Computed values

Formula; Symmetry; Case; measured; Functional; Remark; Result
orthorhombic V3Ti2; No. 69; -; -; HSE06 hybrid DFT; -; N(E) within ~0.2 eV of EF 1.161 states/eV per atom
tetragonal Ni3Fe2Mn; No. 123; -; -; MEAM (force field); doubtful: the cell is unstable against strain in DFT; "elastic stiffness c11 132.1 GPa; elastic stiffness c12 202.3 GPa; elastic stiffness c13 160.2 GPa; elastic stiffness c33 183.8 GPa; elastic stiffness c44 97.90 GPa"
BaAl2O4; C2; -; -; GGA-PBEsol; without LO-TO splitting; highest Γ-point phonon frequency 953 cm-1
tetragonal NiIr; No. 123; -; -; DFT-LDA; -; theoretical energy gap 0.00 eV
Rb3SO4F; P-43m; -; -; SevenNet-l3i5 (machine-learned potential); -; ΔHf -2.05 eV atom⁻¹
cubic AgNi3N; No. 221; -3% equibiaxial strain in (001); -; PET-OMat-S (machine-learned potential); -; min. optical phonon freq. at Γ (imag. as negative) 119.8 cm-1
cubic ZnRa2TeO6; No. 225; -; -; r2SCAN meta-GGA; -; ΔHf -2.10 eV atom⁻¹
Na2Pb2S3; C2/m; +0.75% uniaxial strain along [001]; -; r2SCAN meta-GGA; -; "longest S–neighbour distance in the first coordination sphere 3.054 angstrom; average transverse strain -0.177 %"
monoclinic SnPb3Se2S2; No. 12; -; -; BEEF-vdW; -; "highest zone-center phonon frequency of the computed cell 187.2 cm-1; ΔE_mix vs. C2/m Pb3SnS4 and C2/m Pb3SnSe4 7.835 meV/atom"
orthorhombic In3NbHf2Ti6; No. 65; -; -; GGA-PBEsol; -; ΔHf -0.12 eV atom⁻¹
NiSb2; Fm-3m; -; NiSb2 (Pnnm): volume 20.95 Å³/atom (diffraction); GGA-PBEsol; -; average volume per atom 21.0 Å3/atom
Mg2Nb2O7; C2/m; -; -; HISS+SOC; -; theoretical energy gap 6.01 eV